At the GW (G0W0 from r²SCAN) level, BaK2GeSSe3 (#1) shows a computed minimum direct band gap of 3.811 eV.
According to DFT (r2SCAN), CTe2 (P42/mnm) (at 0.5 GPa) has a computed minimum direct band gap of 1.047 eV.
According to HSEsol, a two-dimensional crystal of SnInBiTe4 has a computed minimum direct band gap of 1.020 eV.
At the evGW@r²SCAN level, Pb2ZrSnO6 (#25) (+1% biaxial strain in the (001) plane) shows a computed minimum direct band gap of 4.012 eV.
At the hybrid DFT (HSE06) level, ordered PbTe0.2Se0.8 (#12) (at 3 GPa) shows a computed minimum direct band gap of 0.719 eV.
At the hybrid DFT (HSE06) level, Zn2GeSn3O6 (#8) shows a computed minimum direct band gap of 2.214 eV.
At the r²SCAN+rVV10 level, C9H7P3 (P-1) (-1% biaxial strain in the (001) plane) shows a computed minimum direct band gap of 1.453 eV.
According to DFT (r2SCAN), Mg2GeO4 (I-42d) has a computed minimum direct band gap of 3.988 eV. Measurements on Mg2GeO4 (spinel, Fd-3m) find an optical gap of 5.1 eV (film, spectroscopic ellipsometry).
According to r²SCAN50, Pb2HgSSe2 (Cmc21) has a computed minimum direct band gap of 3.660 eV.
According to HSE06+D3, InGaTe3 (Cmc21) has a computed minimum direct band gap of 1.254 eV.
According to rSCAN, CaGeCl4 (#12) (on the lattice of CaSnCl4) has a computed minimum direct band gap of 3.445 eV.
According to MS-PBEl, Ga4AlAs3Sb2 (#44) (-0.75% biaxial strain in the (100) plane) has a computed minimum direct band gap of 0.386 eV.
At the hybrid DFT (HSE06) level, high-temperature hexagonal barium aluminate (-1.2% uniaxial strain along [0001]) shows a computed minimum direct band gap of 5.754 eV, a total energy per atom referenced to zero strain of 1.361 meV atom⁻¹ and a σ_uniaxial (tensile > 0) of -2.471 GPa. In the lab, BaAl2O4 (P63) shows an optical gap of 6.5 eV (roughly, at 10 K, by ultraviolet excitation spectroscopy, on a powder).
At the GW (G0W0 from HSE06) level, Ag2Al2S3Te (#5) (+1.6% uniaxial strain along [001]) shows a computed minimum direct band gap of 3.054 eV.
According to hybrid DFT (HSE06), Al7NP3As3 (#160) has a computed minimum direct band gap of 0.874 eV.
At the hybrid DFT (HSE06) level, akimotoite (magnesium metasilicate) (+1.5% biaxial strain in the (11-20) plane) shows a computed minimum direct band gap of 7.988 eV, a median photon energy of the optical transitions of 15.37 eV, a total energy per atom referenced to zero strain of 4.819 meV atom⁻¹ and an avg. in-plane stress (+ = tension) of 6.166 GPa. As measured, unstrained MgSiO3 (enstatite, Pbca) has a band gap of 8.8 eV (300 K, normal-incidence specular reflectance).